DFT results

r²SCAN gives Ru4PtNi intermetallic (Cmmm, No. 65) (on the lattice of Fe4PtNi) (remark: without LO-TO splitting) a highest Γ-point phonon frequency of 296 cm-1.

GGA-PBEsol gives the cadmium zinc telluride CdZn4Te5 (R3m, No. 160) a lowest ω_opt(Γ) (< 0 if imaginary) of 25.57 cm-1.

r²SCAN gives barium orthosilicate (Fddd, No. 70) a static relative permittivity of 10.3.

GW (G₀W₀@PBEsol) predicts that Mg2SnO4 (Imma) has a calculated energy band gap of 3.65 eV.

HSE gives the cesium sodium mercury telluride CsNaHgTe2 (I-4m2, No. 119) (remark: without LO-TO splitting) a highest Γ-point phonon frequency of 199 cm-1.

HSE06+D3(BJ) predicts that GaSeH (P1) (remark: doubtful: the differences between the cells may be largely numerical noise or rounding; without LO-TO splitting) has a highest Γ-point phonon frequency of 4296 cm-1.

TASK predicts that MgWRh2 intermetallic (P4/mmm, No. 123) (+4.5% biaxial strain in the (100) plane) (remark: doubtful) has a mean Fermi velocity ⟨v_F⟩ of 5.093 10⁵ m/s.

PET-MAD-S 1.6+D3(BJ) (machine-learned potential) gives the beryllium mercury sulfide BeHgS2 (I-42d, No. 122) a Debye temperature Θ_D from the average sound velocity of 302.4 K.

r²SCAN predicts that the barium calcium nickel silicide BaCaNi2Si2 (P4mm, No. 99) has a lowest ω_opt(Γ) (< 0 if imaginary) of 82.07 cm-1.

PET-OMAD-S (machine-learned potential) gives C2Ge5Sn (R3m, No. 160) (+1.5% biaxial strain in the (0001) plane) a lowest ω_opt(Γ) (< 0 if imaginary) of 44.68 cm-1.

r2SCAN+D4 predicts that the strontium calcium mercury fluoride SrCaHgF6 (Imm2, No. 44) has a direction-averaged optical dielectric constant of 2.510 and a long-wavelength index of refraction (isotropic average) of 1.584.

In experiments on BaGa2H2 (P-3m1), the volume is 17.40 Å³/atom (diffraction). PET-OMAD-S (machine-learned potential) gives BaGa2H2 (P-3m1) a mean atomic volume of 16.8 Å³/atom.

DFT-LDA gives barium indate (P4/mmm, No. 123) (remark: without LO-TO splitting) a highest Γ-point phonon frequency of 730 cm-1.

r²SCAN predicts that CaFHO (R3m, No. 160) (+1.6% biaxial strain in the (0001) plane) has a lowest ω_opt(Γ) (< 0 if imaginary) of 234.3 cm-1, a direction-averaged optical dielectric constant of 2.162 and a long-wavelength index of refraction (isotropic average) of 1.470.

HSE predicts that the hafnium niobium phosphide HfNb3P2 (I4mm, No. 107) has an electronic DOS in a window of about ±0.2 eV centered on the Fermi energy of 0.484 states/eV per atom.

PET-OMat-S (machine-learned potential) gives CGeSn10 (P3m1, No. 156) an enthalpy of formation of 0.31 eV atom⁻¹.